Formula; Space group; Case; Functional; Remark; Result; measured
Hf4GePN2; P-6m2; (11-20) surface, 4.9 Å film; PBEsol; -; density of states within about 0.2 eV of the Fermi level 0.373 states/eV per atom; -
Sn5SSe4; I4/mmm; (100)-oriented surface, t_film = 8.4 Å; LDA; -; ionization potential 4.8 eV; -
Ba2HfS4; P21/m; neutral S vacancy (V(S)) (site 3 of 3), 28-atom supercell, elemental reference states; r²SCAN-L; doubtful: it includes the strain energy of another functional's geometry; defect formation energy 4.7 eV; -
YCuP; P-6m2; (11-20)-oriented surface, t_film = 5.8 Å; PBEsol; -; surface energy 1.6 J/m²; -
Y3PdAl3Si2; P-62m; -; PBEsol; -; energy of formation -0.9 eV per atom; -
Pd4P; I41/a; (001)-oriented surface, t_film = 8.3 Å; mBEEF; -; density of states within about 0.2 eV of the Fermi level 0.442 states/eV per atom; -
Mg4NiZn; Fmmm; Cd substitutional on Mg (Cd(Mg)) (site 2 of 2), 1 of 16 replaced; HSE12; -; density of states within about 0.4 eV of the Fermi level 0.299 states/eV per atom; -
NiCu2Al3; P4/mmm; Au substitutional on Cu (Au(Cu)), 1 of 8 replaced; HSE06; -; density of states within about 0.4 eV of the Fermi level 0.169 states/eV per atom; -
YbCuSb2; -; (100) film, approximately 13 Å thick, with Lu on the outermost Yb sites; PBEsol; -; work function 4.3 eV; -
HgTe; F-43m; Zr substituting for Hg, 1 in 16; PBEsol; doubtful: the moment doesn't fit the electron count, so bands are partly filled on this k-mesh; theoretical gap between filled and empty levels 0.000 eV; -
ScSbSe2Te; -; sheet; vdW-DF3-opt2; doubtful; ionization potential 5.0 eV; -
PdSe2 (palladium diselenide); Pa-3; Sc substitutional on Pd (Sc(Pd)), 1 of 8 replaced; r²SCAN; -; density of states within about 0.4 eV of the Fermi level 0.570 states/eV per atom; -
ZnIn2GeN4; I-42m; (100)-oriented surface, t_film = 11.9 Å; HSE06; -; theoretical smallest direct gap 0.212 eV; -
MgLaAu4Zn2; R-3m; (10-10) surface, 3.9 Å film; HSE06; doubtful: it includes the strain energy of another functional's geometry; surface energy 0.9 J/m²; -
FeB-type YCu; -; neutral Cu vacancy (V(Cu)), copper-rich, 32 atoms/cell; PET-OMat-S (machine-learned potential); -; defect formation energy 1.0 eV; -
Ce2N2Se; P-3m1; -; HSE06; -; energy of formation -1.9 eV per atom; -
Nb2MoSe4Te2; P3m1; Ta substitutional on Nb (Ta(Nb)) (site 2 of 2), 25% Ta-doped; r²SCAN+rVV10; doubtful: a missing or small moment may come from starting with too little spin, or none; "net spin moment of the cell 0.002 μB; largest spin moment on one atom 0.001 μB"; -
KMoPO5Cl; P4/nmm; -; HISS; doubtful: the result may have an error that comes from the set-up or the analysis; largest spin moment on one atom 0.504 μB; KMoPO5Cl (C2/m): ordered moment = 0.54 μB (for Mo, 1.5 K, neutron powder diffraction)
K2NaNbSe4; I-42m; (100)-oriented surface, t_film = 4.0 Å; HISS; -; theoretical band gap 3.1 eV; -
WMoS2Te2; R3m; Br substituting for S (next to 3 Mo), 1 in 8; LDA; doubtful: it includes the strain energy of another functional's geometry; substitution energy 0.9 eV; -
Sn6As2Se3S; P-1; neutral Se vacancy (site 2 of 2), 36-atom cell, from the pure elements; HSE06; doubtful: it includes the strain energy of another functional's geometry; defect formation energy 0.8 eV; -
Si4C; C2/m; neutral Si vacancy (V(Si)) (site 3 of 4), silicon-rich, 30 atoms/cell; SCAN+rVV10; doubtful: it includes the strain energy of another functional's geometry; defect formation energy 1.6 eV; -
SnSb₂Te₄; R-3m, #166; Lu replacing Sb, 1 in 8; rVV10; -; substitution energy -2.7 eV; -
Li2Ba2PSb; P-6m2; neutral Sb vacancy (V(Sb)), cell size N_atoms = 24; HSE06; -; "theoretical widest gap near the Fermi level 0.807 eV; theoretical gap between filled and empty levels 0.000 eV"; -
yuanjiangite (AuSn); -; Bi substitutional on Au (Bi(Au)), 1 of 16 replaced; LAK; doubtful: it includes the strain energy of another functional's geometry; substitution energy 1.3 eV; -
ZrTiCoPd; P4mm; -; HSE06; doubtful: it includes the strain energy of another functional's geometry; energy of formation -0.4 eV per atom; -
MgPtCu4; F-43m; In substituting for Mg, 1 in 4; PET-OMat-S (machine-learned potential); -; substitution energy 0.8 eV; -
BaSr8As6; R-3; neutral Sr vacancy (V(Sr)) (12-fold site), cell size N_atoms = 30; PBEsol; -; "mean outward shift of the defect site's first shell of neighbours -0.093 Å; largest shift of a host atom 0.438 Å"; -
In3GaPSb3; R3m; neutral Sb vacancy (V(Sb)) (next to 4 In), cell size N_atoms = 32; r²SCAN; -; density of states within about 0.4 eV of the Fermi level 0.137 states/eV per atom; -
Co5NiCu2; Pmm2; Ru substitutional on Co (Ru(Co)) (next to 8 Co and 4 Cu), 1 of 20 replaced; PBEsol; -; "lattice constant a 2.486 Å; lattice constant b 8.097 Å; lattice constant c 4.271 Å; mean distance from the doped site to its 12 nearest neighbours 2.499 Å; change in volume per atom 1.204 %"; -
Ru2Rh2Co3; R3m; -; PBEsol; -; energy of formation 0.1 eV per atom; -
LaY2In6; P6/mmm; (10-10) surface, 14.7 Å film; HSE06; -; theoretical band gap 0.0 eV; -